Simulation summary

karrooite (MgTi2O5) (space group Cmcm), (001) surface, 10.1 Å film; rev-vdW-DF2 (remark: doubtful: it includes the strain energy of another functional's geometry); surface energy 1.34 J/m²
SnSi₄C₃Ge₂ (space group Cm, #8), gallium-for-silicon substitution (Ga_Si) (site 4 of 4), 1/12 substitution; PET-OMAD-S (machine-learned potential); substitution energy 0.25 eV
CoNiAl₂(001) (space group P2₁, #4), film thickness 13.7 Å; PBEsol; density of states within about 0.2 eV of the Fermi level 0.686 states/eV per atom
Si₃GeN₄O₂ (space group P1, #1); MACE-MPA-0 (machine-learned potential); volume 12.7 Å³ per atom
InS (space group P63/mmc); PBE+D3(BJ); volume 26.1 Å³ per atom [expt.: InS (Pnnm): volume = 23.29 Å³/atom (diffraction)]
MgZnSiO₄ (space group C2/m, #12); PBE; theoretical band gap 3.12 eV
Cd₂AsI (space group P3m1, #156), atomically thin sheet, number of layers: 1; LDA; cleavage energy 0.18 J/m²
Hf2ZrSe5Te (space group Cm), sheet, 1 layer; PBE+D3(BJ); formation energy -1.14 eV per atom
In₂GaTe₃ (space group Immm, #71); PBE; formation energy -0.26 eV per atom
Zr2CS MAX phase (space group P63/mmc), P substituting for C, 1 in 8; PET-OMat-S (machine-learned potential); substitution energy 0.25 eV
Ga2SeS (space group P3m1), sheet, 4 layers; r2SCAN+D4; ionization potential 5.60 eV
Fe₂Co₃(001) (space group I4/mmm, #139), film thickness 14.2 Å; PBE; surface energy 2.34 J/m²
Tl₂O, nitrogen-for-oxygen substitution (N_O) in a sheet, with 25% nitrogen; rSCAN; ionization potential 4.52 eV
TaNbW₂C₄ (space group P3m1, #156), neutral niobium on the tantalum site (Nb_Ta), 32-atom supercell, referenced to the pure elements; AM05 (remark: doubtful: it includes the strain energy of another functional's geometry); formation energy 0.22 eV
CoPtSi2 (space group Pmc21), Cu substituting for Co, 1 in 8; r2SCAN; density of states within about 0.4 eV of the Fermi level 0.242 states/eV per atom
InSb, thin film exposing the (010) face, thickness of about 9 Å, with substitution of the outermost Sb by Bi; LDA; work function 4.53 eV
Nb₂W₃ (space group Fmmm, #69); MACE-MPA-0 (machine-learned potential); lowest optical phonon at the zone centre (negative if imaginary) 62.36 cm⁻¹
BAl5N6 (space group R3), neutral Al vacancy (site 2 of 3), 48-atom cell; r2SCAN; theoretical widest gap near the Fermi level 3.212 eV; theoretical gap between filled and empty levels 0.909 eV
Cd₂Hg₂ZnTe₅ (space group R3m, #160); Stillinger-Weber (force field); bulk modulus 45 GPa
GeSSe (space group P3m1, #156), atomically thin sheet, number of layers: 1; PBEsol+D3(BJ); formation energy -0.15 eV per atom
GaAlSbBi (space group R3m, #160); PBEsol (remark: doubtful: it includes the strain energy of another functional's geometry); formation energy -0.01 eV per atom
Ti₂CO₆ (space group C222, #21); r2SCAN (remark: doubtful); mean electron effective mass 1.60 electron masses
ordered In₀.₅Ga₀.₅P(100) (space group Pmn2₁, #31), film thickness 6.0 Å; PET-OMat-S+D3(BJ) (machine-learned potential); surface energy 0.92 J/m²
Ga₃P₂As(010) (space group Imm2, #44), film thickness 11.7 Å; PET-MAD-S 1.6+D3(BJ) (machine-learned potential); surface energy 1.03 J/m²
RuAl (space group R-3m); SCAN; density of states within about 0.4 eV of the Fermi level 0.715 states/eV per atom
delta′-NbN; SevenNet-l3i5 (machine-learned potential); formation energy -1.07 eV per atom [expt.: NbN (phase not stated): formation enthalpy = -56.2 kcal/mol (298 K)]
NbMnN(110) (space group I4₁md, #109), film thickness 7.4 Å; PET-OMat-S (machine-learned potential); surface energy 1.72 J/m²
Cd2SeTe (space group R3m), (11-20) surface, 4.5 Å film; PBE; ionization potential 5.58 eV
Ge7C (space group P3m1), neutral C vacancy, 32-atom cell; r2SCAN; mean outward shift of the defect site's first shell of neighbours -0.180 Å; largest shift of a host atom 1.332 Å
WGeSi (space group I4mm, #107), neutral missing tungsten atom (v_W), 27-atom supercell, referenced to the pure elements; vdW-DF2 (remark: doubtful: it includes the strain energy of another functional's geometry); formation energy 0.99 eV
orthorhombic OsB₂(100) (space group Pmmn, #59), film thickness 5.7 Å; PBEsol; mean distance to the nearest neighbour 1.864 Å; distance between the film's outermost nuclei 4.177 Å; shortest distance between two atoms 1.703 Å
ZrSiTe (space group P4/nmm, #129), atomically thin sheet, number of layers: 1; rev-vdW-DF2; work function 4.94 eV